Simulation summary

HgZn5Se6 (C222)
functional: PET-MAD-S 1.6 (machine-learned potential)
lowest zone-center optical phonon frequency (negative if imaginary): 37.42 cm⁻¹
average κL at 300 K: 2.846 W/(m·K)
average κL at 300 K (isotopically pure): 2.910 W/(m·K)

Cu2SbTe (Amm2)
functional: LDA+SOC
near-Fermi-level density of states (DOS, window half-width ≈ 0.2 eV): 0.395 states/eV per atom
mean carrier speed at the Fermi energy: 7.184 10⁵ m/s

Sn5Ge3Si2 (R3m)
functional: DFT-LDA
remark: doubtful: it includes the strain energy of another functional's geometry
ΔHf: 0.1 eV/atom

Mg3Zn2Se5 (I-4m2)
functional: TM
cell volume per atom: 24 Å^3/atom

YScAu2Ge2 (P3m1), (0001) biaxial strain, ε = +1.6%
functional: r²SCAN
cell volume per atom: 20 Å^3/atom

Cs2OsZnC6N6 (Fm-3m)
functional: r²SCAN
cell length a: 10.62 Å
ρ: 3.752 g/cc
mean nearest-neighbour (NN) spacing: 1.612 Å

Sr2SnO2SeS (Cm)
functional: r2SCAN+D3(BJ)-ATM
computed electronic band gap: 2.6 eV

NbHfS4 (P-6m2)
functional: DFT-LDA
lowest zone-center optical phonon frequency (negative if imaginary): 24.14 cm⁻¹

Na2Ag2Al (Immm)
functional: HSE
ΔHf: 0.0 eV/atom

AcLuS3 (Cmcm)
functional: HISS
remark: without LO-TO splitting
highest Γ-point phonon frequency: 360 cm⁻¹

BaRuAs (P4/nmm)
functional: AM05
remark: doubtful: it relaxed to a cell whose proportions differ from the given one's by over 8%
cell volume per atom: 27 Å^3/atom

K2AgSb (Cmcm)
functional: r²SCAN
mean clamped-ion dielectric constant: 6.490
direction-averaged n(0): 2.548

Mg6GaSn (P4/mmm)
functional: SevenNet-l3i5 (machine-learned potential)
cell volume per atom: 22 Å^3/atom

calcite CaCO3 (R-3c), at 4 GPa
functional: HSE
cell volume per atom: 12 Å^3/atom
experiment: CaCO3 (R-3c) at ambient pressure: volume = 12.25 Å³/atom (295 K, diffraction)

SiS (Cmc21), (010) biaxial strain, ε = +3%
functional: rVV10
cell volume per atom: 23 Å^3/atom

WC (Cmcm)
functional: r²SCAN
cell volume per atom: 11 Å^3/atom
experiment: WC (P-6m2): volume = 10.38 Å³/atom (diffraction)